- cubic perovskite SrSnO3: r²SCAN electron effective mass 0.23 mₑ
- TiVO4 (space group I-4m2): RPBE (remark: doubtful: it includes the strain energy of another functional's geometry) formation enthalpy -2.5 eV atom⁻¹
- InGa3N4 (space group Cm), -3% biaxial strain in the (100) plane: GFN1-xTB (tight binding) energy difference ΔE with respect to the unstrained lattice 15.24 meV per atom, half-trace of the in-plane stress tensor (compression negative) -6.088 GPa
- gamma′-Fe4C (space group Pm-3m), +2% biaxial strain in the (001) plane: GGA-PBE V/N 11 A^3/atom
- AlGaHfMoO8 (space group Cm), (010) in-plane biaxial strain of +2.4%: GGA-PBEsol electron effective mass 2.15 mₑ
- AlBN2 (space group P3m1), P = 16 GPa: GGA-PBEsol min. optical phonon freq. at Γ (imag. as negative) 298.1 cm-1, average high-frequency dielectric constant 4.876
- TeBr2 (space group P42/mnm): GLLB-SC electron effective mass 0.53 mₑ
- Pb3MgNb2O9 (space group P-3m1): BLYP calculated direct band gap 2.745 eV; vs lab value: Pb3MgNb2O9 (alloy, Pm-3m): band gap = 3.41 eV (spectroscopic ellipsometry)
- CaSn3O4 (space group Cm): rev-vdW-DF2 electron effective mass 0.61 mₑ
- WMoS2Se2 (space group Pm), -4.5% biaxial strain in (001), no Poisson relaxation: GLLB-SC directional harmonic mean hole mass ⟨1/m_h*⟩⁻¹ 0.980 mₑ
- Ru3RhCo2Al6 (space group Cm), (001) in-plane biaxial strain of -2.4%: PET-OMat-S (machine-learned potential) V/N 13 A^3/atom
- Nb3Ru3SnGeSi2 (space group Pm): r²SCAN average Ru-site bond length (first coordination sphere) 2.541 Å
- ordered Ga0.4Al0.6Sb (space group Cm), (001) in-plane biaxial strain of -1.5%: HSE06@PBE calculated band-gap energy 1.2 eV
- β-Ge3N4 (space group P63/m), +2.4% biaxial strain in (0001), no Poisson relaxation: PW91 electron effective mass 0.21 mₑ
- ordered Sn0.5Ge0.25Si0.25 (space group R3m), uniaxial strain ε = -3% along [0001]: GGA-PBEsol V/N 29 A^3/atom
- GeY2Sb2Te7 (space group P3m1), (0001) in-plane biaxial strain of +3%: rev-vdW-DF2 strain perpendicular to the (0001) plane -2.442 %
- PbSi2C3 (space group P3m1): PBEsol+D3 V/N 13 A^3/atom
- BiSbAs2O8 (space group Pm): DFT-LDA (remark: doubtful: it includes the strain energy of another functional's geometry) formation enthalpy -1.6 eV atom⁻¹
- chalcopyrite CuAlS2 (space group I-42d), cell parameters taken from CuGaS2: GGA-PBEsol average nearest-neighbor distance 2.278 Å, ⟨d_NN⟩ (Al site, 4-fold coordination) 2.275 Å
- ordered Hf0.5Zr0.5O2 (space group P21), +3% biaxial strain in (010), no Poisson relaxation: MACE-MPA-0 (machine-learned potential) energy difference ΔE with respect to the unstrained lattice 25.13 meV per atom, half-trace of the in-plane stress tensor (compression negative) 7.266 GPa
- MgGeN2 (space group P3m1), +0.8% uniaxial strain along [0001]: PET-OMat-S (machine-learned potential) V/N 12 A^3/atom
- AuNi2 (space group I4/mmm), magnetic moments reversed on every other (110) plane: LAK net spin moment 0.0 μB/atom
- Mg2Sn2STe3 (space group Pmmm), (001) in-plane biaxial strain of +1.5%: GGA-PBEsol first-shell S bond distance (max.) 3.085 Å, strain perpendicular to the (001) plane -1.028 %
- Cs4GaNbBr12 (space group R-3m), uniaxial strain ε = -0.5% along [1-100]: GGA-PBE V/N 39 A^3/atom
- RuCoNiSi6 (space group P3m1), (0001) in-plane biaxial strain of +1.5%: DFT-LDA lattice constant a 3.852 Å, lattice parameter c 9.360 Å, crystallographic density D_x 5.345 g cm⁻³, average nearest-neighbor distance 2.311 Å, minimum first-shell coordination distance d_min of Ru 2.375 Å, first-shell Ru bond distance (max.) 2.466 Å
- In3AlSb3As (space group Pmmm), uniaxial strain ε = -0.8% along [100]: SevenNet-0 (machine-learned potential) energy difference ΔE with respect to the unstrained lattice 0.232 meV per atom, stress along the uniaxial loading direction (positive for tension) -0.347 GPa
- Bi2Sb2As3Br3 (space group Cm), uniaxial strain ε = -3.6% along [010]: PBE+D3(BJ) V/N 28 A^3/atom
- Pd2Si (space group P-62m), uniaxial strain ε = -2.4% along [1-100]: GGA-PBEsol V/N 14 A^3/atom; vs lab value: unstrained Pd2Si (P-62m): volume = 13.94 Å³/atom (diffraction)
- MgCdSn2O4 (space group Pm): HSE06@PBE calculated band-gap energy 1.3 eV
- Ga5AlP6 (space group Pm): DFT-LDA (remark: doubtful) electron effective mass 0.19 mₑ
- Li2TaNbS6 (space group R3): SevenNet-0 (machine-learned potential) V/N 21 A^3/atom
- HfCo6Ge6 (space group P6/mmm): GGA-PBEsol formation enthalpy -0.4 eV atom⁻¹